Simulation summary

Co5Si (Pmmn), (102) surface, ending in Co5Si over Co5Si by DFT (r2SCAN) -> E_vac − EF 5.0 eV
MoRuP (Pnma), (001) surface, ending in Mo over P by DFT (r2SCAN) -> E_vac − EF 4.4 eV
Sc6Ga2CO (100) (P4/mmm, #123), Sc2Ga2 termination above Sc4CO by DFT (r2SCAN) -> E_vac − EF 3.2 eV
Sc8C2N3 (001) (C2/m, #12), N termination above 3 Sc by DFT (r2SCAN) -> E_vac − EF 4.3 eV
LaFeRhGe2 (101) (I-4m2, #119), La termination above Rh by DFT (r2SCAN) -> E_vac − EF 2.1 eV
ErZrSb (001) (I4/mmm, #139), Er termination above Sb by DFT (r2SCAN) -> E_vac − EF 2.5 eV
Ni9AlB8 (001) (Cmcm, #63), half a plane of Ni termination above 2 B by DFT (r2SCAN) -> E_vac − EF 5.4 eV
L12 Pt3Sn (Pm-3m), (110) surface, ending in PtSn over 2 Pt by DFT (r2SCAN) -> E_vac − EF 4.5 eV
MgZnRhO4 (Imma), (101) surface, ending in Zn over 4 O by DFT (r2SCAN) -> E_vac − EF 6.1 eV
TmCoGa5 (112) (P4/mmm, #123), 2 Ga termination above TmCoGa by DFT (r2SCAN) -> E_vac − EF 4.4 eV
Ta6Co16Si7 (100) (Fm-3m, #225), 4 Si termination above Ta by DFT (r2SCAN) -> E_vac − EF 4.5 eV
nickelphosphide (Ni3P), (110)-oriented surface, 2 Ni termination above NiP by DFT (r2SCAN) -> E_vac − EF 4.8 eV
Ba4Pt (001) (P2/m, #10), Ba termination above Ba and Pt by r2SCAN+rVV10 -> E_vac − EF 2.5 eV
Ca4Ti4O11 (P1), (001) surface, ending in 2 O over 2 Ca by DFT (r2SCAN) -> E_vac − EF 1.3 eV
hollandite-type KCr4O8 (110), half a plane of K termination above O by DFT (r2SCAN) -> E_vac − EF 4.1 eV
YFeCo3B (P6/mmm), (0001) surface, ending in YFe2 over 3 Co by DFT (r2SCAN) -> E_vac − EF 4.0 eV
Sc4TiN5 (I4/mmm), (001) surface, ending in ScN over TiN by DFT (r2SCAN) -> E_vac − EF 2.1 eV
SrGa4 (101) (I4/mmm, #139), Ga termination above Ga and Ga by DFT (r2SCAN) -> E_vac − EF 4.5 eV
ZrFe6P4 (P-6m2), (10-10) surface, ending in half a plane of Fe over 2 Fe by DFT (r2SCAN) -> E_vac − EF 4.0 eV
trigonal Ge2Sb2Te5 (01-11), half a plane of Te termination above Te and Sb by r2SCAN+rVV10 -> E_vac − EF 4.8 eV [measured: Ge2Sb2Te5 (metastable rock salt, Fm-3m): work function = 5.1 eV (film, (111) face, laser photoemission)]
Fe3Ge (110) (Pm-3m, #221), half a plane of Fe termination above FeGe by DFT (r2SCAN) -> E_vac − EF 4.0 eV
La2Pd3AuSn4 (001) (P-4m2, #115), Pd termination above 2 Sn by DFT (r2SCAN) -> E_vac − EF 4.5 eV
TiMn2 Laves phase (10-11), half a plane of Mn termination above TiMn by DFT (r2SCAN) -> E_vac − EF 3.6 eV
CoBi3 (011) (P21/c, #14), Bi termination above Bi and Bi by r2SCAN+rVV10 -> E_vac − EF 4.0 eV
Zr5AlPb3 (10-11) (P63/mcm, #193), Zr2Al termination above Pb by DFT (r2SCAN) -> E_vac − EF 3.7 eV
Pd7Se4 (P21212), (010) surface, ending in Pd over PdSe by DFT (r2SCAN) -> E_vac − EF 4.9 eV
Ta3Ru5B2 (100) (P4/mbm, #127), Ta termination above Ru by DFT (r2SCAN) -> E_vac − EF 4.7 eV
Zr3TiN (010) (C2/m, #12), Zr termination above Zr by DFT (r2SCAN) -> E_vac − EF 4.0 eV
CaLaCuAl7 (112) (P4mm, #99), half a plane of Al termination above Al and CaLaAl4 by DFT (r2SCAN) -> E_vac − EF 3.9 eV
LaFeGe3 (100) (I4mm, #107), LaFeGe3 termination above LaFeGe3 by DFT (r2SCAN) -> E_vac − EF 3.7 eV
NbRh (100) (P2/m, #10), half a plane of Rh termination above NbRh by DFT (r2SCAN) -> E_vac − EF 4.5 eV
ThIrAl (10-10) (P-62m, #189), Th termination above Ir by DFT (r2SCAN) -> E_vac − EF 2.9 eV